| compound | case | method | volume [Å³ per atom] | experiment |
|---|---|---|---|---|
| hexagonal CdSe | biaxially strained by -0.5% in the (11-20) plane | PBEsol+D3(BJ) | 27.0 | unstrained CdSe (P63mc): volume = 28.05 Å³/atom (diffraction) |